## monoclinic PbZn3Se2Te2 (space group Cm, #8)
LAK results
calculated lowest direct bandgap: 1.936 eV

## tetragonal NaCuO (space group I4/mmm, #139), -3.6% (001) biaxial strain, out-of-plane dimension fixed
optB86b-vdW results
calculated lowest direct bandgap: 1.569 eV

## monoclinic Rb2AuCuO2 (space group C2/m, #12), constrained to the Cs2AuCuO2 lattice
PBE+U+D4 results
calculated lowest direct bandgap: 1.537 eV

## orthorhombic SnGeSi4 (space group Imm2, #44)
WC results
calculated lowest direct bandgap: 0.250 eV

## ScInN2 (space group P4/mmm)
DFT (PBEsol) results
calculated lowest direct bandgap: 0.948 eV

## HfTiS4 (space group P-3m1), +2.4% uniaxial strain along [0001], other dimensions held
GW (G0W0 from PBE) results
calculated lowest direct bandgap: 1.551 eV

## rhombohedral Ca2BVO6 (space group R3, #146)
HSE03 results
calculated lowest direct bandgap: 4.097 eV

## TiGeSi2O8 (space group P3m1), at 5 GPa
PBEsol+U results
calculated lowest direct bandgap: 4.721 eV

## orthorhombic HfZr3O8 (space group Pmm2, #25), -1.6% (100) biaxial strain
HSE06@PBE results
calculated lowest direct bandgap: 6.172 eV

## orthorhombic CdSO4 (space group Cmcm, #63), constrained to the MgSO4 lattice
DFT (PBEsol) results
calculated lowest direct bandgap: 4.258 eV

## CdCl2 (space group R-3m), +2% biaxial strain in the (0001) plane
PBE+D3(BJ) results
calculated lowest direct bandgap: 3.390 eV
experiment: unstrained CdCl2 (R-3m): band gap 6.4 eV (single crystal, near-normal-incidence reflectance)

## beta-NaS (space group P6_3/mmc, #194)
DFT (PBEsol) results
calculated lowest direct bandgap: 1.226 eV

## monoclinic Ge3Si3N8 (space group Pm, #6)
HSE06@PBE results
calculated lowest direct bandgap: 4.747 eV

## InGaSSe, sheet, -1% biaxial strain in its plane
HSE06@PBE results
calculated lowest direct bandgap: 2.178 eV

## monoclinic InGa2AlO6 (space group Cm, #8)
HSE06@PBE results
calculated lowest direct bandgap: 4.213 eV

## Mg7ZnO8 (space group Cmmm)
HSE03 results
calculated lowest direct bandgap: 5.530 eV

## 3R-LaCuO2
HSE06+D3(BJ) results
remark: doubtful: the step to a band edge, which was taken from another method's bands, may not hold here
calculated lowest direct bandgap: 4.164 eV

## AlBN2 (space group P-6m2)
r2SCAN+rVV10 results
calculated lowest direct bandgap: 2.967 eV

## BaBe3O4 (space group P-62c)
r2SCAN meta-GGA results
calculated lowest direct bandgap: 4.789 eV

## marcasite-type RuP2 (space group Pnnm)
GW (G0W0 from PBE) results
calculated lowest direct bandgap: 1.474 eV

## tetragonal HfZrO4 (space group P-4m2, #115), +1% (110) biaxial strain
PBE0 results
calculated lowest direct bandgap: 6.681 eV

## cubic Ba2SbTaO6 (space group Fm-3m, #225)
HSEsol results
calculated lowest direct bandgap: 2.570 eV

## HfO2 (space group P42/nmc), +1.6% biaxial strain in the (001) plane, other dimensions held
GW (G0W0 from PBE) results
calculated lowest direct bandgap: 6.207 eV
experiment: unstrained HfO2 (phase not stated): smallest direct gap 5.9 eV

## Ge2SSe, 2D sheet
HSE06@PBE results
calculated lowest direct bandgap: 1.823 eV

## monoclinic SnGeSeTe (space group Pm, #6)
HSE06@PBE results
calculated lowest direct bandgap: 0.965 eV

## WO3 (space group P4/nmm)
HSE06 hybrid DFT results
calculated lowest direct bandgap: 1.696 eV
experiment: WO3 (P21/c): smallest direct gap 3.5 eV (direct optical gap, photoelectrochemical)

## orthorhombic CuInSiO4 (space group I2_12_12_1, #24), pressure: 3 GPa
LAK results
remark: doubtful: the gap is so narrow that the bands may be crossed or inverted
calculated lowest direct bandgap: 0.154 eV

## scheelite-type HfGeO4, [100], [001] shear strain component = +4.5%
HSE06@PBE results
calculated lowest direct bandgap: 6.331 eV

## monoclinic GeSi3O8 (space group C2, #5)
TPSS results
calculated lowest direct bandgap: 5.093 eV

## zinc-blende HfC (space group F-43m)
HSE06@PBE results
remark: doubtful: the step to a band edge, which was taken from another method's bands, may not hold here
calculated lowest direct bandgap: 0.917 eV

## trigonal HfSnSe4 (space group P-3m1, #164), pressure: 1.5 GPa
HSE06 hybrid DFT results
calculated lowest direct bandgap: 1.599 eV

## orthorhombic BaZrGe2O7 (space group Imma, #74)
LAK results
calculated lowest direct bandgap: 3.079 eV